DFT-PBE run on CsCl-type MnZn, -1.2% biaxial strain parallel to (001) finished: atomic volume = 13.9 Å^3/atom; vs experimental value: unstrained MnZn (Pm-3m): volume = 14.47 Å³/atom (diffraction)
SevenNet-0 (machine-learned potential) run on LaYAl2O6 (Imm2, #44) finished: atomic volume = 10.8 Å^3/atom